Computed values

yttrium zinc cadmium nitride Y6ZnCdN2 (space group No. 51), (2,2) superlattice
functional: DFT-PBEsol
cell volume per atom: 20.9 Å^3/atom

Cu2CdGeSe2S2 (space group No. 42), (1,1) superlattice
functional: HLE17
theoretical electronic band gap: 0.83 eV

scandium zirconium titanium oxide Sc4ZrTiO2 (space group No. 187), (1,1) superlattice
functional: AM05+U
density of electronic states g(E) within roughly 0.4 eV on either side of the Fermi level: 0.897 states/eV per atom

Ta5VAu2 intermetallic (space group No. 115)
functional: DFT-PBEsol
theoretical electronic band gap: 0.00 eV

L12 NbCo3 (space group Pm-3m)
functional: DFT-PBEsol
density of electronic states g(E) within roughly 0.4 eV on either side of the Fermi level: 1.081 states/eV per atom

lanthanum iron ruthenium germanide La2FeRuGe2 (space group No. 11), (2,2) superlattice
functional: v2-sregTM
density of electronic states g(E) within roughly 0.4 eV on either side of the Fermi level: 0.768 states/eV per atom

Mo2IrCo intermetallic (space group No. 139)
functional: N12
density of electronic states g(E) within roughly 0.4 eV on either side of the Fermi level: 0.692 states/eV per atom

TiRhCu2Ni2 intermetallic (space group No. 44), (1,1) superlattice
functional: DFT (r2SCAN)
remark: doubtful: the average over energy may be far from the value at the Fermi level itself, and can even change the other way
density of electronic states g(E) within roughly 0.4 eV on either side of the Fermi level: 0.870 states/eV per atom

Sc2Zr3Ti3P4 (space group Pmm2), 1 + 1 superlattice
functional: DFT (LDA)
remark: doubtful: it includes the strain energy of another functional's geometry
ΔEf: -1.14 eV per atom

hexagonal caesium cadmium bromide
functional: PET-OMat-S (machine-learned potential)
ΔEf: -1.41 eV per atom
experiment: formation enthalpy -743 kJ/mol (powder, 298.1 K, solution calorimetry)

scandium rhodium nickel boride ScRh2NiB (space group No. 123)
functional: RPA@r²SCAN
ΔEf: -0.70 eV per atom

BaSrIn2Sn2H2 (space group No. 7), (2,2) superlattice
functional: DFT-PBEsol
theoretical electronic band gap: 0.45 eV

W2IrRh (space group Pmma), 1 + 1 superlattice
functional: PET-OMat-S (machine-learned potential)
ΔEf: -0.25 eV per atom

BaCaCu2AsSb (space group No. 25), (2,2) superlattice
functional: DFT (r2SCAN)
density ρ: 5.623 g cm⁻³
mean nearest-neighbour distance: 2.748 Å
lattice constant a: 4.388 Å
lattice parameter b: 8.840 Å
unit cell dimension c: 15.26 Å
Ca–neighbour distance averaged over the 12 closest atoms: 3.331 Å

americium triiodide (space group No. 176)
functional: DFT (r2SCAN)
magnetic moment per atom: 1.50 μB per atom

indium gallium selenide InGaSe3 (space group No. 160)
functional: M06
theoretical electronic band gap: 1.79 eV

MgCdAt4 (space group No. 17), (2,2) superlattice
functional: DFT-PBEsol
ΔEf: -0.76 eV per atom

MnB2 (space group P6/mmm)
functional: BEEF-vdW
remark: not the ground state
magnetic moment per atom: 0.61 μB per atom
experiment: saturation moment per atom 0.19 μB (per Mn atom, corrected for Mn3B4 impurity)

Y4Zn2MgAl (space group P4/mmm), 2 + 2 superlattice
functional: DFT-PBEsol
cell volume per atom: 23.2 Å^3/atom

Fe4Co2SiGe (space group No. 115), (1,1) superlattice
functional: WC
magnetic moment per atom: 1.24 μB per atom

Heusler TaCo2Al
functional: DFT-PBEsol
density of electronic states g(E) within roughly 0.4 eV on either side of the Fermi level: 0.529 states/eV per atom
spin polarization around the Fermi energy: 1.84 %
Hill-averaged shear modulus GH: 107.4 GPa
modulus of elasticity (Hill average): 276.8 GPa
stiffness matrix element C11: 321.8 GPa
stiffness matrix element C12: 166.8 GPa

Sc3Ru2Co intermetallic (space group No. 65)
functional: DFT (r2SCAN)
density of electronic states g(E) within roughly 0.4 eV on either side of the Fermi level: 0.710 states/eV per atom

Sc2Ti2GaGe (space group P4mm), 1 + 1 superlattice
functional: PBEsol+DMFT
theoretical electronic band gap: 0.00 eV

TiCrMn (space group I4mm)
functional: DFT (r2SCAN)
density of electronic states g(E) within roughly 0.4 eV on either side of the Fermi level: 0.594 states/eV per atom

CaCuBi (space group F-43m)
functional: RPA@r²SCAN
ΔEf: -0.56 eV per atom

Fe3Pd2Pt2Ni intermetallic (space group No. 107), (1,1) superlattice
functional: mBEEF
magnetic moment per atom: 1.48 μB per atom

BaSrFe2Co2P4 (space group No. 21), (1,1) superlattice
functional: SOGGA
theoretical electronic band gap: 0.00 eV

Y2Pt2NiPdIn2 (space group No. 156), (2,2) superlattice
functional: DFT-PBEsol
density of electronic states g(E) within roughly 0.4 eV on either side of the Fermi level: 0.570 states/eV per atom

PtAg5 (space group P4/mmm)
functional: DFT-PBEsol
ΔEf: 0.01 eV per atom

ruthenium nickel aluminum carbide Ru2Ni4Al2C (space group No. 123)
functional: SCAN+rVV10
cell volume per atom: 11.3 Å^3/atom

CsKRbAu3As2 (space group No. 160), (1,1) superlattice
functional: PET-OMAD-S+D3(BJ) (machine-learned potential)
K0: 32 GPa

RhAuCd2In2 intermetallic (space group No. 123), (2,2) superlattice
functional: DFT-PBEsol
density of electronic states g(E) within roughly 0.4 eV on either side of the Fermi level: 0.451 states/eV per atom
Hill-averaged shear modulus GH: 17.22 GPa
modulus of elasticity (Hill average): 48.45 GPa
stiffness matrix element C11: 109.6 GPa
stiffness matrix element C12: 77.70 GPa
stiffness matrix element C13: 74.77 GPa